Within TM, Heusler MnCo2Si (+1.2% biaxial strain in the (001) plane) is found to have a volume of 11 A^3/atom. Experimentally, unstrained MnCo2Si (Fm-3m) has a volume of 11.09 Å³/atom (diffraction).
Within GGA-PBEsol, LaTaN2O (Fmmm) (+3% uniaxial strain along [100]) is found to have a volume of 13 A^3/atom.
Pt2CoNiAl6 (Pm) (+4.5% biaxial strain in the (001) plane) was studied in PET-OMat-S (machine-learned potential), where its volume equals 16 A^3/atom.
Within r²SCAN, Pb3Sn2S2Te3 (R3m) is found to have a volume of 31 A^3/atom.
Within r2SCAN+D3(BJ)-ATM, C6H14N2 (P2_1/c) (+2.25% biaxial strain in the (001) plane) is found to have a volume of 8 A^3/atom. Experiment gives unstrained C6H14N2 (P21/c) a volume of 8.56 Å³/atom (170 K, diffraction).
Within HSE, SrAg2SnS4 (I222) (-2.4% uniaxial strain along [010]) is found to have a volume of 24 A^3/atom.
Nb5MoCo4 (P4/mmm) was studied in r²SCAN, where its volume equals 15 A^3/atom.
Within GGA-PBEsol, TiBi2FeO6 (R-3) (-1.5% biaxial strain in the (0001) plane) is found to have a volume of 12 A^3/atom.
Within r²SCAN, Li3BiS4 (I4/mmm) is found to have a volume of 19 A^3/atom.
Within LAK, PbB2HfO6 (R-3) is found to have a volume of 12 A^3/atom.
AuSn4P2 (C2/m) was studied in SevenNet-0 (machine-learned potential), where its volume equals 25 A^3/atom.
Within HSE12, RhPt6Ag3 (P3m1) (remark: doubtful) is found to have a volume of 16 A^3/atom.
Cu2ZnTiTe4 (Aem2) was studied in MACE-MPA-0 (machine-learned potential), where its volume equals 29 A^3/atom.
Within GGA-PBEsol, HfV2Te4 (Cm) is found to have a volume of 24 A^3/atom.
RuIn3 (P4_2/mnm) was studied in r²SCAN, where its volume equals 22 A^3/atom.
LaY3Ag2 (P4/mmm) was studied in BEEF-vdW, where its volume equals 28 A^3/atom.